HSE06 run on monoclinic Bi₈Al₁₅IrAs₈ in C2, #5 finished: calculated band gap = 0.40 eV
r²SCAN run on monoclinic Pt₇Y₃Si₄ in C2/m, #12 finished: calculated band gap = 0.00 eV
r²SCAN run on tetragonal Be₂CaN₂ in I4/mcm, #140 finished: calculated band gap = 2.93 eV
r²SCAN+rVV10 run on monoclinic Ta₃O₆N in Cm, #8 finished: calculated band gap = 2.51 eV
r²SCAN run on tetragonal OsMo₂B₂ in P4/mbm, #127 finished: calculated band gap = 0.00 eV
DD-r²SCANH with spin-orbit coupling run on Na3Ag3W2O6F6 in R-3 finished: calculated band gap = 5.35 eV
r²SCAN run on monoclinic SnIn₁₀S₁₄ in Pm, #6 finished: calculated band gap = 1.27 eV
HSE06 run on cubic SnPtS in P2₁3, #198 finished: calculated band gap = 1.13 eV
HSE06 run on orthorhombic FeLiGeO₄ in Imma, #74 finished: calculated band gap = 2.60 eV
r²SCAN+rVV10 run on trigonal mercuric oxide in P3₂21, #154 finished: calculated band gap = 1.57 eV [measured: HgO (montroydite, Pnma): band gap = 1.9 eV]
HSE06 run on rhombohedral Cd₄HgTe₅ in R3m, #160 finished: calculated band gap = 1.02 eV [measured: Cd4HgTe5 (alloy, F-43m): band gap = 1.05 eV (300 K, optical transmission)]
PBEsol run on α-Pt₃Nb finished: calculated band gap = 0.00 eV
HSE06 run on monoclinic Al₂GaAs₃ in Cc, #9 finished: calculated band gap = 2.06 eV
HSE06 run on tetragonal Hg₂GeSiAs₄ in I4̄, #82 finished: calculated band gap = 0.08 eV
r²SCAN+rVV10 run on CaTb2Se4 in P2/m (remark: 4f levels left out) finished: calculated band gap = 1.39 eV
HSE06 run on Eu2SiO4 in Pnma finished: calculated band gap = 2.19 eV [measured: Eu2SiO4 (P21/c): band gap = 2.5 eV (295 K, optical absorption edge)]